Simulation summary

hafnium nickel silicide (HfNi2Si2) in #139, +1% uniaxial deformation along [110], cell otherwise fixed
functional: DFT (r2SCAN)
density of electronic states g(E) within roughly 0.2 eV on either side of the Fermi level: 0.485 states/eV per atom
strain-induced change in total energy: 1.051 meV/atom
uniaxial tensile stress (negative in compression): 2.767 GPa

tin dibromide in #136
functional: DFT (LDA)
remark: doubtful: it includes the strain energy of another functional's geometry
structural energy difference relative to the Pnma form: 46.27 meV/atom

CsRbIn2Br4 in P1
functional: DFT (r2SCAN)
D_calc: 3.933 g cm⁻³
⟨dNN⟩: 3.089 angstrom
unit-cell parameter a: 8.717 angstrom
b: 9.422 angstrom
unit-cell parameter c: 12.75 angstrom

cadmium zinc telluride (Cd2ZnTe3) in #156
functional: Stillinger-Weber (force field)
elastic tensor component C44: 16.96 GPa
Hill-averaged Poisson ratio: 0.311
aggregate compressional wave velocity VP: 3.554 km/s
vt (polycrystal): 1.862 km/s
Debye temperature derived from elastic moduli: 195.4 K

AlAsSiS in #156, -0.5% isotropic strain within the (0001) plane
functional: HSE06+D3
unit-cell parameter a: 3.610 angstrom
unit-cell parameter c: 8.053 angstrom
D_calc: 2.961 g cm⁻³
⟨dNN⟩: 2.333 angstrom
minimum first-shell coordination distance d_min of Al: 2.307 angstrom
maximum first-shell Al–neighbour separation r_max: 2.428 angstrom

ZrBiLaSrO6 in #146
functional: DFT (r2SCAN)
volume: 16.0 Å^3/atom

Cr2CN in #59
functional: DFT (PBEsol)
theoretical band-gap energy: 0.00 eV

Ga2Al2In2Te5Se in #8
functional: HSE06+D3
volume: 32.0 Å^3/atom

intermetallic NbMnNi2 in #139
functional: r²SCAN+rVV10
volume: 12.6 Å^3/atom

yttrium scandium niobium silicide (YScNb2Si2) in #46
functional: DFT (PBEsol)
theoretical band-gap energy: 0.00 eV

C24H16 in #4, under 8 GPa pressure
functional: HSE06+D3(BJ)
theoretical band-gap energy: 0.64 eV
experiment: C24H16 (P21): optical gap 2.21 eV (film, UV-vis absorption onset)

Hg2Cd2SSe3 in #156
functional: DFT (PBEsol)
isotropic shear modulus μ (Hill approximation): 14.49 GPa
E_VRH: 39.85 GPa
elastic tensor component C11: 73.48 GPa
elastic tensor component C12: 46.26 GPa
elastic tensor component C13: 39.08 GPa
elastic tensor component C33: 84.44 GPa

intermetallic AgCu4NiIn2 in #6
functional: DFT (PBEsol)
density of electronic states g(E) within roughly 0.2 eV on either side of the Fermi level: 0.379 states/eV per atom

pyrochlore calcium pyrotantalate, under uniaxial strain of -0.5% in the [110] direction
functional: DFT (PBEsol)
volume: 12.8 Å^3/atom
experiment: unstrained Ca2Ta2O7 (Fd-3m): volume 12.67 Å³/atom (diffraction)

intermetallic Ta2V3W in #166
functional: hybrid DFT (HSE06)
K0: 243 GPa

Ge2SeTe, isolated sheet, uniaxial ε = +3% along the shortest lattice translation
functional: DFT (LDA)
remark: doubtful
CBM depth below vacuum: 4.03 eV